First-principles data

* La2ZnSnO6 (P4/mmm): DFT (PBEsol) ΔE_f -2.5 eV atom⁻¹
* iron monosilicide (Fm-3m): DFT (PBEsol) (remark: not the ground state) ΔE_f 0.2 eV atom⁻¹ [expt.: FeSi (P213): formation enthalpy = -78.659 kJ/mol (298 K)]
* yttrium orthoaluminate (R-3c): DFT (PBE) ΔE_f -3.3 eV atom⁻¹ [expt.: YAlO3 (perovskite, Pnma): formation enthalpy = -1813.4 kJ/mol, or -3.7589 eV/atom (298 K)]
* hafnium silicate (F-43m): DFT (PBE) ΔE_f -3.0 eV atom⁻¹ [expt.: HfSiO4 (I41/amd): formation enthalpy = -2050 kJ/mol (powder, 298 K, drop solution calorimetry)]